Calculated properties

## Ag2S [P212121]
r2SCAN+D3(BJ)-ATM results
volume: 18.0 Å³ per atom
experiment: Ag2S (P21/c): volume = 18.93 Å³/atom (diffraction)